Computed values

| Formula | Symmetry | Case | Functional | Remark | Result | experimental value |
|---|---|---|---|---|---|---|
| BaSrAu2 | P4/mmm, #123 | - | LDA+SOC | doubtful | Fermi velocity averaged over the Fermi surface 4.225 10⁵ m/s | - |
| CsRbGeBr2Cl2 | I4mm, #107 | - | DFT (LDA) | doubtful: the cell and its end members may not have kept one structure | E_mix (ref. CsRbGeBr4 and CsRbGeCl4, both I4mm) 29.85 meV/atom | - |
| CaSWO6 | P3 | - | hybrid DFT (HSE06) | doubtful | electron effective mass m* 1.77 m₀ | - |
| δ-gallium(II) selenide | - | uniaxially strained by -2% along [11-20] | rVV10 | without LO-TO splitting | highest phonon wavenumber at q = 0 (without LO–TO splitting) 291 cm^-1 | unstrained GaSe (epsilon (2H) layered polytype, P-6m2): highest zone-centre phonon = 307.1 cm⁻¹ (294 K, Raman scattering) |
| MgLaPt | P4/nmm, #129 | - | DFT (PBEsol) | - | average DOS within approximately ±0.2 eV of the Fermi level 0.661 states/eV per atom; GH 17.40 GPa; modulus of elasticity (Hill average) 48.58 GPa; elastic modulus C11 99.95 GPa; elastic modulus C12 72.31 GPa; elastic modulus C13 67.22 GPa | - |
| Ta4ZrNbW2Co4 | Amm2 | - | PET-OMAD-S (machine-learned potential) | - | volume 15.0 Å3/atom | - |
| CdHg2ZnTe2S2 | Cm, #8 | - | Stillinger-Weber (force field) | - | shear sound speed (polycrystalline) 1.813 km/s; θD from the mean sound velocity 200.3 K | - |
| Au6LiAgZn4 | I4/mmm | - | DFT (r2SCAN) | doubtful: the k-mesh, or the interpolation on it, may be too coarse | unit-cell edge length a 4.377 Å; cell parameter along the c axis 19.97 Å | - |
| HfVSi2O7 | C2, #5 | 3 GPa | hybrid DFT (HSE06) | - | magnetic moment per atom 0.27 μB per atom | - |
| Sc6WO12 | R-3, #148 | under +5.4% shear between [1-100] and [0001] | DFT (PBEsol) | without LO-TO splitting | highest phonon wavenumber at q = 0 (without LO–TO splitting) 827 cm^-1 | - |
| TaCo2Al | P4/mmm, #123 | - | PET-OMAD-S (machine-learned potential) | without LO-TO splitting | highest phonon wavenumber at q = 0 (without LO–TO splitting) 345 cm^-1 | - |
| YCd2SbO6 | R3, #146 | in the YCd2AsO6 lattice | DFT (r2SCAN) | - | mean distance to the closest neighbouring atom 2.012 Å; mean distance between the antimony site and the 6 closest atoms 1.954 Å | - |
| PdPtH6 | R-3, #148 | - | DFT (r2SCAN) | - | lowest zone-centre optic mode frequency (negative when imaginary) 127.0 cm^-1 | - |
| InB3P2As2 | P3m1 | - | rMS-RPBEl | - | average DOS within approximately ±0.2 eV of the Fermi level 0.161 states/eV per atom | - |
| Ge3N2O3 | Cmcm, #63 | - | Hartree-Fock+SOC | doubtful: it relaxed to a cell whose proportions differ from the given one's by over 8% | lowest zone-centre optic mode frequency (negative when imaginary) 98.05 cm^-1 | - |
| aluminium telluride | Cc, #9 | - | DFT (PBEsol) | - | formation enthalpy -0.38 eV/atom | Al2Te3 (phase not stated): formation enthalpy = -78 kcal/mol (298 K, combustion microbomb calorimetry) |
| LaAg | Cmcm, #63 | - | optB88-vdW | - | formation enthalpy -0.30 eV/atom | - |
| MgHgZn2Te4 | I-4, #82 | - | DFT (r2SCAN) | without LO-TO splitting | highest phonon wavenumber at q = 0 (without LO–TO splitting) 249 cm^-1 | - |
| YHfNbO6 | P-31c, #163 | - | hybrid DFT (HSE06) | - | calculated band gap Eg 5.24 eV | - |
| SrGaAlSe4 | P4/nbm, #125 | - | Hartree-Fock | - | lowest zone-centre optic mode frequency (negative when imaginary) 46.59 cm^-1 | - |
| CaAg2Te2 | P-3m1, #164 | - | DFT (PBEsol) | doubtful: two programs disagree under PBEsol | CTE ∥ c at 300 K 2.183 ppm/K | - |
| Cs2RbInF4 | P2/m | - | hybrid DFT (HSE06) | - | calculated band gap Eg 4.22 eV | - |
| CuSnTe2 | R-3m, #166 | - | DFT (r2SCAN) | - | average DOS within approximately ±0.2 eV of the Fermi level 0.330 states/eV per atom; Fermi velocity averaged over the Fermi surface 8.036 10⁵ m/s; directionally averaged bare plasma frequency 4.955 eV; intraband plasma frequency ωp (E ∥ ab) 4.830 eV; intraband plasma frequency ωp (E ∥ c) 5.194 eV; ⟨ρλ⟩ (orientational average) 19.08 10⁻¹⁶ Ω m² | - |
| AuPd | P-6m2, #187 | - | PET-OMAD-S (machine-learned potential) | without LO-TO splitting | highest phonon wavenumber at q = 0 (without LO–TO splitting) 199 cm^-1 | - |
| InGaS2Se | Cmc2_1, #36 | uniaxially strained by -2.25% along [010] | rVV10 | - | strain energy 1.533 meV/atom; uniaxial stress (+ tensile, − compressive) -0.929 GPa | - |
| Ta2Co | I4/mcm, #140 | - | EAM (force field) | without LO-TO splitting | highest phonon wavenumber at q = 0 (without LO–TO splitting) 304 cm^-1 | - |
| LaCoH6 | R-3m, #166 | -1.5% (0001) biaxial strain, out-of-plane dimension fixed | DFT (PBEsol) | without LO-TO splitting | highest phonon wavenumber at q = 0 (without LO–TO splitting) 1939 cm^-1 | - |
| CaBiAsO6 | P312, #149 | - | hybrid DFT (HSE06) | - | electron effective mass m* 0.46 m₀ | - |
| BeZn5O6 | P31m, #157 | - | TASK | - | hole effective mass mh* harmonically averaged over directions 0.961 m₀ | - |
| CsK3H4S4 | R3m | - | DFT (PBEsol) | - | electron effective mass m* 0.38 m₀ | - |
| BSi2As | I-42d, #122 | -0.75% isotropic strain within the (001) plane | r²SCAN+D3(BJ) | - | calculated band gap Eg 0.25 eV | - |
| AgZnSO4F | C2/c, #15 | - | BEEF-vdW | - | volume 13.0 Å3/atom | - |